Calculated properties

Within r2SCAN meta-GGA, Cs2LuF5 in Amm2 is found to have a volume of 20 Å³ per atom. Within DFT (PBEsol), Zn3Ga in P63/mmc is found to have a density of 7.29 g/cm³ and a states at Fermi level of 0.30 per eV per atom. Within r²SCAN+rVV10, from the optical spectrum, Sc2NCl2 in P-3m1 is found to have a plasma energy of the free electrons of 3.38 eV. Within PBEsol, from the optical spectrum, MgHgCd in P4mm (wavelength: 300, thickness: 10) is found to have a plasma energy of the free electrons of 8.43 eV. Within r²SCAN+rVV10, TlSn2Cl5 in I4/mcm is found to have a formation energy of -1.2 eV per atom. Within r2SCAN meta-GGA, LuCdIn2 in P4/mmm is found to have a net magnetic moment of 0.0 μB per atom. Within r2SCAN meta-GGA, TmPt2Al in Fm-3m is found to have a formation energy of -1.1 eV per atom. KSnAs in P63mc was studied in DD-r²SCANH with spin-orbit coupling, where its calculated band gap equals 1.4 eV. In the lab, it shows a band gap of 0.65 eV (powder, diffuse reflectance). Po2TeO6 in P-3m1 was studied in r2SCAN meta-GGA, where its mean electron effective mass equals 0.33 electron masses. ScZrN2 in P42/mmc was studied in r2SCAN meta-GGA, where its density equals 5.83 g/cm³, its energy above competing phases equals -6 meV/atom, its cohesive energy equals 6.93 eV/atom and its states at Fermi level equals 0.23 per eV per atom. double perovskite Ba2CaTeO6 was studied in r2SCAN meta-GGA, where its density equals 6.01 g/cm³, its energy above competing phases equals -93 meV/atom and its cohesive energy equals 5.18 eV/atom. In the lab, it shows a density of 6.04 g/cm³ (perovskite-type, X-ray density). K2Tl2V2O7 in P-3m1 was studied in HSE06 hybrid DFT, where its calculated least direct gap equals 3.17 eV and its calculated band gap with spin-orbit coupling equals 2.93 eV. LaRu2Ge2 in I4/mmm was studied in r2SCAN meta-GGA, where its volume equals 19 Å³ per atom. ScOI in Pmmn was studied in HSE06 hybrid DFT, where its calculated least direct gap equals 3.37 eV. CdCN2 in R-3m was studied in r²SCAN+D4, where its formation energy equals 0.0 eV per atom. Within HSE06 hybrid DFT, BaSrBe4N4 in I422 is found to have a calculated band gap of 2.6 eV.